Calculated properties

Calculations on perovskite YTiO3 in Pnma with revPBE (remark: the same as without the splitting, since it is a metal in revPBE) yield a highest phonon at Γ with LO-TO splitting of 492 cm⁻¹.
With PBE+D3, we obtain for orthorhombic BeSiN₂ a volume of 8.3 Å³ per atom. Experiment gives it a volume of 8.36 Å³/atom (diffraction).
With DFT-r2SCAN, we obtain for Re₂O₇ in P2₁2₁2₁, No. 19 a cohesive energy of 5.53 eV per atom. Experimentally, it has a cohesive energy of 5.2299 eV per atom (rhombic, 0 K).
Calculations on W₅B₂₁ in P6₃/m, No. 176 with HSEsol (remark: perhaps far from converged in the k-mesh; in the model cell's axes, which needn't be the real crystal's) yield an elastic constant C11 of 674 GPa, an elastic constant C12 of 115 GPa, an elastic constant C13 of 156 GPa, an elastic constant C33 of 595 GPa, an elastic constant C44 of 289 GPa and an elastic constant C66 of 280 GPa.
Calculations on orthorhombic CaH₂ with OFR2 yield a volume of 11.5 Å³ per atom. As measured, it has a volume of 12.25 Å³/atom (150 K, diffraction).
Calculations on KInSe2 in C2/c with r²SCAN+D4 yield a volume of 31.7 Å³ per atom. Experimentally, it has a volume of 31.17 Å³/atom (diffraction).
Calculations on AlSb in F4̄3m, No. 216 with r²SCANh yield a volume of 29.3 Å³ per atom. Measurements on it find a volume of 28.86 Å³/atom (diffraction).
Calculations on CsCl-type TlI in Pm3̄m, No. 221 with OFR2 yield a calculated band gap of 1.70 eV. Experiment gives TlI (Cmcm) a band gap of 2.87 eV (single crystal, 2 K, polarised reflectance).
With DFT-HSE06, we obtain for KIn(TeO₃)₂ in Pnma, No. 62 a formation energy of -1.36 eV per atom.
With HSEsol, we obtain for LiAlSi₂O₆ in C2/c, No. 15 a bulk modulus of 150 GPa. Experiment gives LiAlSi2O6 (C2/c) a bulk modulus of 117 GPa (spodumene, Reuss average from single-crystal elastic constants).
Calculations on sphene (CaTiSiO₅) in C2/c, No. 15 with revPBE+D3 yield an elastic constant C33 of 239 GPa, an elastic constant C44 of 47.3 GPa and an elastic constant C66 of 63.2 GPa.
Calculations on Ce3Ga3Ge2O10S3 in P-62c with DFT-PBE yield a volume of 16.0 Å³ per atom.